First-principles data

[HSE06] SrHOBr (space group C2/m), (010) surface, 4.2 Å film: VBM depth below vacuum = 7.09 eV
[PBEsol+D3(BJ)] monoclinic BiGaSb2Te6 (space group Cm), sheet, 2 layers: VBM depth below vacuum = 4.83 eV
[r2SCAN] monoclinic Cd4HgS4Se (space group Cm), (010)-oriented surface, 4.2 Å film: VBM depth below vacuum = 6.05 eV
[HSE12] Ga3In3SSe5, sheet: VBM depth below vacuum = 6.44 eV
[r2SCAN] tetragonal FSeY (space group P4/nmm), (100)-oriented surface, 11.5 Å film: VBM depth below vacuum = 5.54 eV
[HSE06] monoclinic AlIn4P2Sb3 (space group C2), (100)-oriented surface, 9.7 Å film: VBM depth below vacuum = 4.55 eV
[HSE06] monoclinic strontium titanium oxide (SrTiO3) (space group P21/m), (100)-oriented surface, 5.4 Å film: VBM depth below vacuum = 6.00 eV [experimental value: SrTiO3 (cubic perovskite, Pm-3m): ionisation energy 7.5 eV ((001) face, photoelectron spectroscopy)]
[HISS] monoclinic Ag2HgSeSiTe3 (space group Cm), (010)-oriented surface, 4.4 Å film: VBM depth below vacuum = 5.82 eV
[HSE06+D3(BJ)] triclinic tin gold fluoride (SnAu2F8) (space group P-1), sheet, 1 layer: VBM depth below vacuum = 10.26 eV
[r2SCAN] CaCl2O2Pb2, In dopant on a Pb site in a sheet, 1 in 10 (remark: doubtful): VBM depth below vacuum = 5.43 eV
[HSE06] cubic lead telluride (PbTe2) (space group Pa-3), (001)-oriented surface, 11.4 Å film: VBM depth below vacuum = 4.55 eV
[PBEsol] tetragonal ordered ZnS0.4Te0.6 (space group I-4m2), (100)-oriented surface, 4.1 Å film: VBM depth below vacuum = 5.10 eV
[N12] high-pressure O3U, (100)-oriented surface, 10.4 Å film: VBM depth below vacuum = 6.91 eV
[PBEsol] monoclinic ordered In0.4Al0.6As (space group Cm), (010)-oriented surface, 6.2 Å film: VBM depth below vacuum = 5.21 eV
[WC] orthorhombic lead tin sulfide (PbSnS2) (space group Pmmn), (100)-oriented surface, 4.1 Å film: VBM depth below vacuum = 4.81 eV
[AM05] orthorhombic silver fluoride (AgF2) (space group Pbcn), (010)-oriented surface, 5.3 Å film: VBM depth below vacuum = 7.38 eV
[HSE06] monoclinic rubidium nickel oxide (Rb4NiO4) (space group C2/m), (010)-oriented surface, 6.3 Å film (remark: doubtful: this k-mesh is coarse for a metal): VBM depth below vacuum = 2.08 eV
[r2SCAN] monoclinic As2Ga3InN2 (space group Cm), (010)-oriented surface, 5.4 Å film: VBM depth below vacuum = 5.13 eV
[vdW-DF-cx] monoclinic Cl2O2Pb2Zn (space group C2/m), sheet, 1 layer: VBM depth below vacuum = 5.76 eV
[PBEsol] trigonal AsK2Pb2Sb (space group P3m1), (11-20)-oriented surface, 4.4 Å film: VBM depth below vacuum = 2.62 eV
[LDA] Ga8Te3Se5 (space group Cm), sheet, 2 layers (remark: doubtful): VBM depth below vacuum = 5.52 eV
[r2SCAN] monoclinic zirconium vanadium sulfide (ZrVS4) (space group Pc), (010)-oriented surface, 18.1 Å film: VBM depth below vacuum = 5.45 eV
[HSE06] Mg6S5Se (space group C2/m), (010) surface, 5.5 Å film: VBM depth below vacuum = 5.18 eV
[LDA] KMg2Cd2As3 (space group R-3m), (11-20) surface, 6.6 Å film: VBM depth below vacuum = 4.61 eV
[PBEsol] tetragonal Li6S2Se (space group I4/mmm), (101)-oriented surface, 15.8 Å film: VBM depth below vacuum = 5.04 eV
[PBEsol+D3(BJ)] monoclinic ordered Hg0.25Zn0.75Te (space group Cm), (010)-oriented surface, 10.9 Å film: VBM depth below vacuum = 5.15 eV
[HSE06] CaIMgSb, sheet: VBM depth below vacuum = 5.60 eV
[LAK] tetragonal sodium palladium hydride (Na2PdH4) (space group I4/mmm), (100)-oriented surface, 13.1 Å film: VBM depth below vacuum = 5.84 eV
[LDA] MgPb3S3Se (space group Cm), (010) surface, 10.2 Å film: VBM depth below vacuum = 4.88 eV
[r2SCAN] Pb3Sn2S2Te3 (space group Cm), (010) surface, 8.7 Å film: VBM depth below vacuum = 4.64 eV
[r2SCAN] Mg2C (space group Fm-3m), (111) surface, 12.5 Å film: VBM depth below vacuum = 3.00 eV
[r2SCAN] double perovskite CoLa2MnO6 (space group P21/c), (010)-oriented surface, 5.4 Å film: VBM depth below vacuum = 5.04 eV